DFT results

TlTa$_{3}$ (space group P4/mmm, no. 123) / HISS / minimum optical phonon frequency ω$_{min}$ at the Γ point (imaginary modes negative): 114.2 1/cm
Ba2FeTaO6 (space group Fm-3m), on the lattice of Ba2AlTaO6 / BLYP / density of electronic states g(E) within roughly 0.2 eV on either side of the Fermi level: 0.135 states/eV per atom / electron spin polarization in an energy window around E$_{F}$: 16.97 % / maximum spin magnetic moment on a single atom: 3.979 μ_B
WMgBa2O6 (space group Fm-3m), in the Ba2CdWO6 lattice / DFT-PBEsol / static relative permittivity: 43.2; vs experiment: unstrained WMgBa2O6 (complex perovskite, Fm-3m): static permittivity 19 (at microwave frequency)
TiIrCuGa (space group F-43m) / MACE-MPA-0 (machine-learned potential) / incompressibility: 182 GPa
PbSi$_{7}$ (space group P3m1, no. 156) / DFT (LDA) / cell volume per atom: 21.8 Å³ per atom
Zn$_{2}$PN$_{3}$ (space group Cmc2$_{1}$, no. 36), under biaxial strain of +2% in the (010) plane / B1WC / calculated bandgap: 3.80 eV; vs experiment: unstrained Zn2PN3 (Cmc21): band gap 4.2 eV (powder, N K-edge X-ray emission and absorption spectroscopy)
ZrPdSn (space group F-43m) / HSE12s / cell volume per atom: 21.1 Å³ per atom; vs experiment: volume 21.05 Å³/atom (diffraction)
AlB$_{2}$N$_{3}$ (space group P$\bar{4}$m2, no. 115) / MS1 / cell volume per atom: 7.3 Å³ per atom
TiIn$_{2}$ZnO$_{6}$ (space group R3, no. 146) / mBEEF / cell volume per atom: 12.1 Å³ per atom
AlAu$_{2}$Y (space group Fm$\bar{3}$m, no. 225) / WC (remark: doubtful) / average Fermi velocity: 7.878 10⁵ m/s
La$_{2}$Sr$_{2}$O$_{2}$S$_{3}$ (space group C2/m, no. 12) / DFT-PBEsol / minimum optical phonon frequency ω$_{min}$ at the Γ point (imaginary modes negative): 77.32 1/cm / average electronic part of the relative permittivity: 4.812 / long-wavelength index of refraction (isotropic average): 2.194
MgGa2SiN4 (space group I-42m), at 3 GPa / GW (G₀W₀@r2SCAN) / calculated E$_{g}$^dir: 4.925 eV
RhMnCaP$_{2}$ (space group I$\bar{4}$m2, no. 119), ε_[100] = +1%, uniaxial / DFT-PBEsol / density of electronic states g(E) within roughly 0.2 eV on either side of the Fermi level: 0.429 states/eV per atom / strain energy per atom: 1.111 meV atom⁻¹ / uniaxial stress (tension positive): 2.389 GPa
Ag$_{2}$CuPt (space group P4mm, no. 99) / r2SCAN+SOC / density of electronic states g(E) within roughly 0.2 eV on either side of the Fermi level: 0.368 states/eV per atom / average Fermi velocity: 7.726 10⁵ m/s
Mg2SnO4 (space group Cmc21), at 5 GPa / r2SCAN+D3(BJ) / minimum optical phonon frequency ω$_{min}$ at the Γ point (imaginary modes negative): -34.18 1/cm / average electronic part of the relative permittivity: 3.484 / long-wavelength index of refraction (isotropic average): 1.867
AcCsS$_{2}$ (space group P6$_{3}$/mmc, no. 194) / MVS / electron effective mass: 0.58 m_0
2H delafossite AlCuO$_{2}$ / PET-OMAD-S (machine-learned potential) / direction-averaged lattice contribution to the thermal conductivity at 300 K: 47.49 W/(m K) / κ$_{lat}$ ⊥ c at 300 K: 47.08 W/(m K) / lattice thermal conductivity κ$_{L}$ along c at 300 K: 48.31 W/(m K) / mean κ$_{lat}$ of the monoisotopic crystal at T = 300 K: 47.99 W/(m K); vs experiment: AlCuO2 (delafossite, R-3m): thermal conductivity 3.5 W/(m K) (298 K), thermal conductivity 3.5 W/(m K) (298 K, bulk material)
CsIrSe2 (space group R-3m), in the CsIrS2 lattice / hybrid DFT (HSE06) / calculated bandgap: 2.01 eV
NaBC (space group P$\bar{6}$m2, no. 187) / PBEsol+D3(BJ) (remark: without LO-TO splitting) / highest optical phonon frequency at Γ: 1091 1/cm
NiSrSeO$_{6}$ (space group P312, no. 149) / hybrid DFT (HSE06) / calculated bandgap: 3.10 eV
AuNb (space group Cmme, no. 67) / DFT (LDA) / minimum optical phonon frequency ω$_{min}$ at the Γ point (imaginary modes negative): 42.02 1/cm
Zn3CdO2S2 (space group C2), +1% biaxial strain in the (001) plane / DFT-PBEsol / cell volume per atom: 16.2 Å³ per atom
Y3ZnAlIn (space group I4/mmm) / hybrid DFT (HSE06) / v$_{L}$ (polycrystal): 4.702 km/s / speed of sound (shear waves, polycrystal): 2.768 km/s / Θ$_{D}$ (elastic): 315.3 K
Zr$_{2}$TiS$_{2}$Se$_{4}$ (space group C2/m, no. 12), under biaxial strain of +1.5% in the (010) plane / r2SCAN+D3(BJ) / minimum optical phonon frequency ω$_{min}$ at the Γ point (imaginary modes negative): -35.30 1/cm
CdMgSTe (space group R3m, no. 160), under biaxial strain of -1% in the (0001) plane / DFT (r2SCAN) / relative change in the (0001) interplanar spacing: 0.755 %
InCuS$_{2}$ (space group Pmn2$_{1}$, no. 31) / hybrid DFT (HSE06) (remark: doubtful: it includes the strain energy of another functional's geometry) / ΔH$_{f}$: -0.56 eV atom⁻¹; vs experiment: InCuS2 (I-42d): formation enthalpy -222 kJ/mol, or -0.574 eV per atom (give or take 0.034, from 902 to 1,110 K, by Knudsen-cell mass spectrometry)
Al$_{4}$Co$_{6}$NbTa (space group I4/mmm, no. 139) / mBEEF / density of electronic states g(E) within roughly 0.4 eV on either side of the Fermi level: 0.494 states/eV per atom
ZrPb2 (space group Cmcm) / SOGGA / calculated bandgap: 0.00 eV
InTl$_{3}$K$_{2}$I$_{6}$ (space group C2, no. 5) / PET-OMAD-S (machine-learned potential) / ΔH$_{f}$: -0.97 eV atom⁻¹
OsGe (space group P2$_{1}$3, no. 198) / hybrid DFT (HSE06) / calculated bandgap: 0.97 eV
hexagonal Li$_{3}$P (space group P6$_{3}$/mmc, no. 194), at a pressure of 3 GPa / GW (G₀W₀@PBEsol) / calculated E$_{g}$^dir: 2.932 eV
YScO4 (space group Cm), at 6 GPa / PET-OMAD-S (machine-learned potential) / cell volume per atom: 11.1 Å³ per atom